DFT results

r²SCAN run on tetragonal Ni₂HfSi₂ in I4/mmm finished: V/N = 13 Å3/atom
GGA-PBE run on AgPO3 in R3m finished: V/N = 16 Å3/atom; vs observed: AgPO3 (P21/c): volume = 13.11 Å³/atom (diffraction)
GGA-PBE run on orthorhombic Ti₂ScKO₆ in Amm2, 10 GPa finished: V/N = 11 Å3/atom
rev-vdW-DF2 run on PbCdO2 in C2/m finished: V/N = 16 Å3/atom